How well do first-principles methods describe rock-salt YbO?

### Bulk modulus
| source | value | notes |
|---|---|---|
| r²SCAN+rVV10 | 139 GPa | calculated |
| r²SCAN | 132 GPa | calculated |
| experiment | 130 GPa | give or take 10, by x-ray diffraction under pressure |

### Volume
| source | value | notes |
|---|---|---|
| PBE | 13.98 Å³/atom | calculated |
| PBE+SOC | 13.86 Å³/atom | calculated |
| r²SCAN+rVV10 | 13.37 Å³/atom | calculated |
| MACE-MPA-0 (machine-learned potential) | 12.93 Å³/atom | calculated |
| HSE06 | 14.49 Å³/atom | calculated |
| revTPSS | 12.92 Å³/atom | calculated |
| PBE+D3(BJ)-ATM | 13.61 Å³/atom | calculated |
| r²SCAN | 13.57 Å³/atom | calculated |
| r²SCAN+D3(BJ)-ATM | 13.45 Å³/atom | calculated |
| SevenNet-0 (machine-learned potential) | 13.36 Å³/atom | calculated |
| PET-OMat-S (machine-learned potential) | 13 Å³/atom | calculated |
| LDA | 12.68 Å³/atom | calculated |
| experiment | 14.35 Å³/atom | diffraction |